Simulation summary

Compound  Space group  Case  measured  Method  Remark  Result
Pd3V2  Cmcm  (1 0 0) face, slab thickness = 13.5 Å  -  PBEsol  -  workfunction 4.60 eV
BiPTi2  P63/mmc  -  -  PET-MAD-S 1.6 (machine-learned potential)  -  heat of formation -0.88 eV atom⁻¹
C2CuNa  P4/mmm  (1 1 0) face, slab thickness = 15.8 Å  -  HISS  -  EA 3.63 eV
ordered BaS0.25Se0.75  R-3m  neutral missing Se atom (site 2 of 2), 32-atom cell, chemical potentials of the pure elements  -  AM05  doubtful: it includes the strain energy of another functional's geometry  formation energy 4.42 eV
O6Os2Sr  P-31m  (10-11) face, slab thickness = 3.4 Å  -  r²SCAN  -  E_surf 0.72 J/m2
CaSc2O4  Cmcm  -  CaSc2O4 (Pnma): volume = 12.20 Å³/atom (diffraction)  PBE0-1/3  -  atomic volume 11.7 Å^3/atom
Al4As3Ga2Sb3  Pm  neutral missing Al atom (site 3 of 4), 24-atom cell, chemical potentials of the pure elements  -  r²SCAN  doubtful  formation energy 2.41 eV
TiNb3C2P2  P3m1  (11-20) surface, 8.1 Å film  -  r2SCAN+SOC  -  density of states within about 0.2 eV of the Fermi energy 0.503 states/eV per atom
Ta3WB4  Cm  -  -  PBEsol  -  heat of formation -0.77 eV atom⁻¹
In4IrLa  Pmma  neutral missing La atom, periodic cell with 24 atoms  -  HSE12  doubtful: the average over energy may be far from the value at the Fermi level itself, and can even change the other way  density of states within about 0.4 eV of the Fermi energy 0.234 states/eV per atom
Ni2RuW  I4/mmm  (1 0 0) face, slab thickness = 5.4 Å  -  PBEsol  -  E_surf 3.27 J/m2
AsNiZn  P4/nmm  (0 0 1) face, slab thickness = 5.5 Å  -  PBEsol  -  E_surf 0.98 J/m2
AgAl3Co  P3m1  substitutional Fe impurity at the Al site (9-fold site), sublattice concentration 1/27  -  optB86b-vdW  -  density of states within about 0.4 eV of the Fermi energy 0.347 states/eV per atom; spin polarization near EF -7.93 %; total spin magnetic moment of the cell 3.639 μ_B; highest spin moment of any atom 2.733 μ_B
MoRu2Si  P4/mmm  -  -  PBEsol  -  atomic volume 13.3 Å^3/atom
MnP-type IrSi  -  -  -  PBEsol  -  density of states within about 0.2 eV of the Fermi energy 0.425 states/eV per atom
Mo3Se4Te4W  Cm  sheet, number of layers: 3  -  r2SCAN+D3(BJ)-ATM  doubtful  EA 5.50 eV